At the SevenNet-0 (machine-learned potential) level, FePt<sub>3</sub> [P4/mmm, no. 123] (at 1.5 GPa) shows a V/N of 14.5 Å^3/atom. In experiments on FePt3 (Pm-3m) at ambient pressure, the volume is 14.42 Å³/atom (diffraction).

According to DFT (r2SCAN), SnOS [P3m1] has a calculated electronic band gap of 0.54 eV.